When zinc telluride in P6_422 (-2.4% biaxial strain parallel to (11-20)) is calculated with BEEF-vdW (remark: without LO-TO splitting), the highest Γ-point phonon frequency is 188 cm⁻¹. When unstrained ZnTe (zinc blende, F-43m) is measured, the highest zone-centre phonon is 177 cm⁻¹ (single crystal, 300 K, off-resonance Raman).

When AlGaN3Sc in P3m1 (ε_biax = +1.5% in the (0001) plane, all other strains zero) is calculated with DSH, the calculated minimum direct band gap is 3.704 eV.

When paramontroseite VO2 in Pnma (+3.6% shear strain between [001] and [100]) is calculated with TPSS, the N(E) within ~0.4 eV of EF is 0.463 states/eV per atom, the near-EF spin polarization is 97.22 % and the maximum site-projected spin moment is 1.043 Bohr magnetons.

We ran MACE-MPA-0 (machine-learned potential) on B3Ca4LaO10 in Cm (at 10 GPa) and found that its cell volume per atom is 12.1 A^3/atom. In experiments on B3Ca4LaO10 (Cm) at ambient pressure, the volume is 13.01 Å³/atom (diffraction).

We ran optB88-vdW on SbScSnTe4 in R3m (uniaxial strain ∥ [0001]: -2%) and found that its E_strain is 1.754 meV per atom and its uniaxial stress σ (positive in tension) is -0.840 GPa.

We ran DFT (PBEsol) on NbSi6TiV in Fmm2 and found that its cell volume per atom is 13.7 A^3/atom.

When MnNa2S4Sn in I-4 is calculated with SCAN+rVV10, the magnetic moment is 0.00 μ_B/atom.

We ran DFT-LDA on SrAu2MgGe in Imm2 (remark: doubtful: it includes the strain energy of another functional's geometry) and found that its formation energy from the elements is -0.57 eV/atom.

When AlAs3GaIn2N in Pmm2 is calculated with HSE06 hybrid DFT, the N(E) within ~0.2 eV of EF is 0.016 states/eV per atom.

When CdZn2SSe2 in Cm is calculated with PET-OMAD-S (machine-learned potential), the shear modulus (VRH average) is 24.10 GPa, the VRH Young's modulus is 63.96 GPa, the Poisson's ratio (Voigt–Reuss–Hill average) is 0.327, the longitudinal sound velocity vl (polycrystalline) is 4.239 km/s, the transverse acoustic velocity vT in polycrystalline form is 2.149 km/s and the Debye temperature from elastic constants is 252.2 K.

When AgTlTe in P4/nmm is calculated with DFT (PBEsol), the calculated minimum direct band gap is 0.859 eV.

When ordered Mg0.5Zn0.5O in I4_1/amd is calculated with HSE06+BSE, the 589 nm refractive index with excitonic contributions included is 1.977.